the Ga32As8P23N (102) surface (I222) was studied in DFT-r2SCAN, where its surface energy equals 1.04 J/m2.
Within DFT-r2SCAN, TaRh5Bi2 (I4/mmm) is found to have a volume of 19.7 Å³/atom.
palladium hydride (F-43m) was studied in DFT-r2SCAN, where its volume equals 9.3 Å³/atom. Experiment gives PdH (Fm-3m) a volume of 8.52 Å³/atom (diffraction).
Sc2NiIr (Fm-3m) was studied in DFT-r2SCAN, where its energy of formation equals -0.83 eV/atom.
Within BEEF-vdW, FrRb11(OCN)11(SeCN) (P1) (compare: mixture) (remark: relaxed again to a volume 11% larger than its try's) is found to have a formation energy in BEEF-vdW of -0.982 eV per atom, a spread of the formation energy over BEEF-vdW's ensemble of 0.112 eV per atom, a spread of the energy above the mixture of its competing phases of 44 meV per atom and a share of the ensemble in which it lies below the mixture of its competing phases of 60 %.
Within DFT-r2SCAN, Rb2Lu2Ti3O10 (Pbca) is found to have an energy of formation of -3.26 eV/atom.
TiRh3Al2 (P-3m1) was studied in DFT-r2SCAN, where its root-mean-square Fermi velocity equals 3.16 10⁵ m/s.
ThTa26C27 (Fm-3m) was studied in DFT-r2SCAN, where its shear modulus equals 208 GPa and its Young's modulus equals 513 GPa.
Within DFT-r2SCAN, quaternary Heusler MnCoRhSn (F-43m) is found to have an energy of formation of -0.37 eV/atom.
CaMg3O4 (Cmmm) was studied in DFT-r2SCAN, where its volume equals 10.5 Å³/atom.
Mg3BeTe4 (Pmn21) was studied in DD-RSH-CAM with spin-orbit coupling, where its calculated band gap equals 3.63 eV.
the Ir2Te3Se3 (02-21) surface (R-3) was studied in r2SCAN+rVV10, where its work function equals 5.05 eV.
Within a fit to the RPA's screening (on r2SCAN's bands), ZnIn4Al2SiP8 (P2) is found to have an inverse range of the screening of 1.22 Å⁻¹.
Within DFT-r2SCAN, RbHf2TaN4 (P6_3mc) is found to have a net moment of 0.00 μB/atom.
tribasic magnesium phosphate (Cmce) was studied in DFT-r2SCAN, where its density equals 3.41 g/cm³, its energy above competing phases equals 58 meV/atom and its cohesive energy equals 5.46 eV/atom. In the lab, Mg3(PO4)2 (farringtonite, P21/c) shows a density of 2.74 g/cm³ (measured specific gravity).
UZr3C4 (P2/c) was studied in DFT-r2SCAN, where its bulk modulus equals 227 GPa.